Calculated properties

At the DFT (r2SCAN) level, Co3RuB5 (P-1) shows a volume of 8 Å³/atom.
According to DFT (r2SCAN), trigonal YNa2O2F (P-3m1) has a volume of 13 Å³/atom.
According to DFT (r2SCAN), orthorhombic BiBa3N4 (Immm) has a volume of 25 Å³/atom.
At the DFT (r2SCAN) level, BaC3F (P-3m1) shows a volume of 14 Å³/atom.
At the DFT (r2SCAN) level, K2Cu3O2I (R-3m) shows a volume of 25 Å³/atom.
According to DFT (r2SCAN), Ti5ZnB8 (P-6m2) has a volume of 10 Å³/atom.
At the DFT (r2SCAN) level, monoclinic Bi3Ho8O8Te (C2/m) shows a volume of 20 Å³/atom.
According to DFT-PBEsol, monoclinic Mo2U2C3 (C2/m) has a volume of 13 Å³/atom.
According to hybrid DFT (HSE06), anatase TiO2 (I4_1/amd) has a volume of 11 Å³/atom. As measured, it has a volume of 11.37 Å³/atom (298 K, diffraction).
According to DFT-PBEsol, tetragonal Dy2LiSi2 (P4/mbm) has a volume of 21 Å³/atom.
According to rev-vdW-DF2, rhombohedral CO2 (R-3m) has a volume of 15 Å³/atom. Experiment gives CO2 (Pa-3) a volume of 14.82 Å³/atom (150 K, diffraction).
According to r2SCAN+rVV10, orthorhombic Bi5Y6Te7 (C222) has a volume of 29 Å³/atom.
At the r2SCAN+rVV10 level, (NO2)MoOF5 (Cm) shows a volume of 13 Å³/atom.
According to DFT (r2SCAN), In4S3 (C2/m) has a volume of 27 Å³/atom.
According to DFT (r2SCAN), orthorhombic PdCaO3 (Cmcm) has a volume of 11 Å³/atom.
At the r2SCAN+U level, hexagonal NiMg2O3 (P6_3/mmc) shows a volume of 9 Å³/atom.